SnSi3 (001) (Cmcm), 6.0 Å film, hydrogen-capped
functional: HSE06@PBE
calculated direct gap E_g,dir: 2.075 eV

Li2Zn3Te4 (P-43m)
functional: DFT (PBEsol)
hole conductivity effective mass (directional harmonic mean): 0.244 m₀
G_VRH: 17.66 GPa
E_VRH: 45.79 GPa
elastic stiffness coefficient c11: 55.38 GPa
elastic stiffness coefficient c12: 28.54 GPa
elastic stiffness coefficient c44: 21.23 GPa

InAlS3 (Cc)
functional: PBE+D3(BJ)
hole conductivity effective mass (directional harmonic mean): 1.378 m₀

PdSeS (Pca21), neutral Pd interstitial, 24-atom cell, from the pure elements
functional: DFT (PBEsol)
E_f: 0.62 eV

Be4TeSe3 (P-43m)
functional: DFT (PBEsol)
density: 4.587 g cm⁻³
mean nearest-neighbour distance: 2.261 Å
length of lattice vector a: 5.254 Å
average distance from Te to its 4 nearest neighbors: 2.368 Å
average distance from Se to its 4 nearest neighbors: 2.246 Å

Ga3As2Bi (100) (I-4m2), 4.2 Å film
functional: DFT (LDA)
IP: 4.66 eV

gallium(III) selenide, (010)-oriented slab, about 12 Å thick, with S for the outermost Se
functional: PBE0@PBE
calculated E_gap: 2.86 eV

VMgSbO6 (Cm)
functional: DFT (PBEsol)
remark: doubtful: the cell and its end members may not have kept one structure
ΔE_mix vs. C2/m MgV2O6 and C2/m MgSb2O6: 21.39 meV/atom

kesterite ZnAg2SiSe4
functional: DFT (PBE)
K_0: 51 GPa

wurtzite gallium arsenide (11-20) (P6_3mc), 8.0 Å film
functional: HSE06@PBE
CBM depth below vacuum: 3.53 eV
experiment: GaAs (F-43m): electron affinity = 4.07 eV (300 K)

PtS (P42/mmc), (101) surface, 12.2 Å film
functional: PBE0@PBE
calculated E_gap: 2.12 eV
experiment: PtS (tetragonal, B17, P42/mmc): band gap = 0.64 eV (polycrystal, thermal gap, p-type)

SnPbS2 (110) (Pmc2_1), 8.9 Å film
functional: MACE-MPA-0 (machine-learned potential)
γ_surf: 0.23 J/m^2

HfTiC (Cmmm), (010) surface, 3.8 Å film
functional: PET-OMat-S (machine-learned potential)
γ_surf: 2.17 J/m^2

Al3InAs4 (100) (I4/mmm), 8.1 Å film
functional: DFT (LDA)
remark: doubtful: it includes the strain energy of another functional's geometry
γ_surf: 0.61 J/m^2

gallium(II) sulfide (R-3m)
functional: PBE+D3(BJ)
formation energy from the elements: -0.73 eV atom⁻¹
experiment: GaS (P63/mmc): formation enthalpy = -194.1 kJ/mol (298 K)

molybdenum phosphide, (11-20)-oriented slab, about 10 Å thick, with Sb for the outermost P
functional: DFT (PBE)
mean nearest-neighbour distance: 2.491 Å
thickness d from the bottommost to the topmost atom: 9.690 Å
distance from a substituted site to the nearest host atom in the film: 2.856 Å

LuScSbBi (11-20) (R3m), 6.4 Å film
functional: DFT (PBE)
CBM depth below vacuum: 4.00 eV

HfN (P63/mmc), (10-10) surface, 10.8 Å film
functional: DFT (PBE)
work function: 3.13 eV
experiment: HfN (Fm-3m): work function = 3.7 eV

strontium cerate (P3m1), K_Sr, 1 in 6
functional: DFT (PBE)
calculated widest gap in the density of states around E_F: 1.873 eV
calculated HOMO-LUMO gap: 0.000 eV

W4InScCu2O16 (C2)
functional: DFT (r2SCAN)
remark: doubtful: it includes the strain energy of another functional's geometry
formation energy from the elements: -2.22 eV atom⁻¹

Ga5As4Sb (Cm)
functional: PET-MAD-S 1.6 (machine-learned potential)
G_VRH: 38.45 GPa
E_VRH: 94.98 GPa
Poisson's ratio (Hill): 0.235
Vickers hardness (empirical model): 5.806 GPa
isotropic aggregate V_P: 4.560 km s⁻¹
polycrystalline shear wave velocity: 2.683 km s⁻¹

HfZrN2 (P4/mmm)
functional: PET-OMat-S (machine-learned potential)
G_VRH: 131.7 GPa
E_VRH: 335.5 GPa
ΔE_mix vs. Fm-3m HfN and Fm-3m ZrN: 1.497 meV/atom
Poisson's ratio (Hill): 0.274
isotropic aggregate V_P: 6.375 km s⁻¹
polycrystalline shear wave velocity: 3.559 km s⁻¹

AgPtSr2As2 (11-20) (P-6m2), 4.3 Å film
functional: DFT (PBEsol)
mean nearest-neighbour distance: 2.640 Å
z_max − z_min of the slab's atomic positions: 2.957 Å
separation of the closest pair of atoms: 2.390 Å

Mo2WS6 (Cm), 2D slab, 2 layers
functional: HSE06@PBE
calculated E_gap: 1.76 eV

WTeO6 (R-3), (10-10) surface, 5.9 Å film
functional: HSEsol
IP: 9.83 eV

TiNb2HfC4 (C2/m)
functional: DFT (r2SCAN)
mean density of states in a window of roughly ±0.2 eV centred on E_F: 0.302 states/eV per atom

θ-Al2O3 (C2/m), (100) surface, 5.8 Å film
functional: DFT (LDA)
calculated E_gap: 4.12 eV
experiment: bulk Al2O3 (θ, C2/m): band gap = 7.4 eV

PdCrO2 (C2/m)
functional: DFT (PBE)
mean density of states in a window of roughly ±0.4 eV centred on E_F: 0.269 states/eV per atom
largest single-site spin moment (m_max): 2.373 μB
experiment: PdCrO2 (R-3m): ordered moment = 2.2 μB (for Cr, at 2 K, by neutron diffraction, on a single crystal)

AlGa (100) (C2/m), 9.5 Å film
functional: PET-OMAD-S (machine-learned potential)
γ_surf: 0.68 J/m^2

Al2In3P3As2 (Cm)
functional: PBEsol+D3(BJ)
calculated widest gap in the density of states around E_F: 0.660 eV
calculated HOMO-LUMO gap: 0.660 eV

TiNbB2 (Amm2), Zr substituting for Nb, 1 in 7
functional: DFT (LDA)
mean density of states in a window of roughly ±0.4 eV centred on E_F: 0.462 states/eV per atom

InAlAsSb (Pmm2)
functional: PET-OMAD-S+D3(BJ) (machine-learned potential)
volume per atom: 27.5 Å^3/atom